When orthorhombic NbCrC<sub>2</sub> (Pmm2) is calculated with r²SCAN, the density is 7.053 g/cm³, the mean distance to the nearest neighbour is 2.113 Å, the lattice constant a is 2.757 Å, the lattice constant b is 2.909 Å, the lattice constant c is 4.959 Å and the mean distance from the Cr site to its 6 nearest neighbours is 2.104 Å.
We ran LDA on triclinic RbCs<sub>3</sub>As<sub>4</sub>H<sub>4</sub> (P1) (pressure: 3 GPa) and found that its calculated smallest direct gap is 0.436 eV.
When t-lanthanum vanadate is calculated with r²SCAN, the bulk modulus is 116 GPa. In the lab, LaVO4 (I41/amd) shows a bulk modulus of 93 GPa (nanostructure, high-pressure XRD).
We ran MACE-MPA-0 (machine-learned potential) on cubic GaNiFeMn (F-43m) (pressure: 5 GPa) and found that its lowest optical phonon at the zone centre (negative if imaginary) is 218.4 cm⁻¹.